How well do first-principles methods describe Cs2Bi2ZnSe5 (Pnma)?

Volume. Experiment gives 32.58 Å³/atom (153 K, diffraction). Calculations give 32.59 Å³/atom with r2SCAN+rVV10.